Computed values

[DFT-PBEsol] cubic Li₂AuGe (F4̄3m, #216): calculated energy gap = 0.00 eV
[GW (G₀W₀@PBE)] trigonal Zn₄SSe₂Te (P3m1, #156), (0001) biaxial strain, ε = +1.6%: calculated energy gap = 1.24 eV
[DFT-PBEsol] CdP2 (I4122): calculated energy gap = 0.67 eV [experimental value: CdP2 (phase not stated): band gap = 2.02 eV]
[HSE06@PBE] trigonal zinc sulfide (ZnS) (P3m1, #156): calculated energy gap = 3.18 eV [experimental value: ZnS (zincblende, F-43m): band gap = 3.54 eV (300 K, direct)]
[DFT-r2SCAN] BaLaZr2O6 (Fm-3m): calculated energy gap = 0.00 eV
[DFT-PBE] cubic Ba₂BiTaO₆, [001] axis strained by +1.5%, remaining dimensions unchanged: calculated energy gap = 2.66 eV [experimental value: Ba2BiTaO6 (R-3): band gap = 3.2 eV (film, 40 nm, optical absorption)]
[RPBE] tetragonal Y₂InN₃ (I4/mmm, #139), constrained to the Sc₂InN₃ lattice: calculated energy gap = 0.51 eV
[DFT-HSE06] germanium monosulfide (GeS), freestanding sheet, constrained to the GeSe lattice: calculated energy gap = 2.14 eV
[PBE0] hexagonal lead sulfide (PbS) (P6₃/mmc, #194): calculated energy gap = 2.74 eV [experimental value: PbS (Fm-3m): band gap = 0.41 eV (powder, diffuse reflectance)]
[PBE0@PBE] tetragonal zirconia (ZrO₂) (P4₂/nmc, #137): calculated energy gap = 6.79 eV [experimental value: band gap = 5.8 eV (tetragonal)]
[DFT-r2SCAN] CoSO4 (Cmcm), at 4.5 GPa: calculated energy gap = 1.47 eV
[optB88-vdW] monoclinic TaNb₄C₅ (C2/m, #12), constrained to the TaNb₄N₅ lattice: calculated energy gap = 0.00 eV
[DFT-HSE06] antiperovskite Na₃OCl: calculated energy gap = 3.78 eV
[DFT-HSE06] monoclinic Ca₄SbNbS₈ (C2/m, #12): calculated energy gap = 0.00 eV
[WC] tetragonal CsKY₂Cd₂N₄ (I4̄2m, #121), (001) biaxial strain, ε = +1.6%: calculated energy gap = 0.21 eV
[HSEsol] trigonal Pb₂SnSe₃ (P3̄m1, #164): calculated energy gap = 0.41 eV [experimental value: Pb2SnSe3 (alloy, Fm-3m): band gap = 0.1 eV (film, doped, 2 K, infrared Landau-level magneto-spectroscopy)]
[HSE06@PBE] Ge3HfF10 (Pmmm), on the lattice of Sn3HfF10: calculated energy gap = 4.30 eV
[DFT-r2SCAN] PbZn3S4 (R3m), on the lattice of PbCd3S4: calculated energy gap = 1.28 eV
[DFT-PBE] tetragonal lead titanate, (001) biaxial strain, ε = +0.8%: calculated energy gap = 1.70 eV
[HSE06@PBE] trigonal Ca₃SnI₈ (P3m1, #156): calculated energy gap = 2.73 eV
[HSE06@PBE] In2Al8P5Sb5 (Cm), +4.5% uniaxial strain along [010]: calculated energy gap = 1.25 eV
[DFT-PBEsol] orthorhombic CaCdAsI (Pmm2, #25), uniaxially strained by +3% along [001]: calculated energy gap = 0.93 eV
[PBEsol+SOC] hexagonal TiWN₂ (P6̄m2, #187): calculated energy gap = 0.00 eV
[GFN1-xTB (tight binding)] anatase titanium dioxide (I4₁/amd, #141), (001) biaxial strain, ε = -0.75%: calculated energy gap = 1.73 eV [experimental value: unstrained TiO2 (anatase, I41/amd): band gap = 3.28 eV (commercial powder, 9 m2/g)]
[GW (G₀W₀@PBE)] orthorhombic LiNO₂ (Imm2, #44): calculated energy gap = 5.46 eV
[GLLB-SC] Hg2ClI (I4mm), +2% uniaxial strain along [110]: calculated energy gap = 2.77 eV
[DFT-PBEsol] KScSn2O6 (Amm2), at 16 GPa: calculated energy gap = 2.49 eV
[r2SCAN0] trigonal WMoS₂Se₂ (P3m1, #156), uniaxially strained by -1% along [112̄0]: calculated energy gap = 1.47 eV [experimental value: WMoS2Se2 (alloy, P63/mmc): optical gap = 1.74 eV (nanostructure, UV-Vis absorbance)]
[DFT-HSE06] monoclinic BiSbSe₃ (Cm, #8) (remark: doubtful: the step to a band edge, which was taken from another method's bands, may not hold here): calculated energy gap = 0.64 eV
[DFT-PBEsol] CdSnO2 (P4/nmm), at 6 GPa: calculated energy gap = 0.00 eV
[HSE06@PBE] monoclinic ZrWO₅ (Pm, #6), (100) biaxial strain, ε = -3%: calculated energy gap = 3.50 eV
[HSE06@PBE] tetragonal silver gallium sulfide (AgGaS₂) (I4̄2d, #122), constrained to the AgGaSe₂ lattice: calculated energy gap = 1.70 eV [experimental value: unstrained AgGaS2 (I-42d): band gap = 2.73 eV]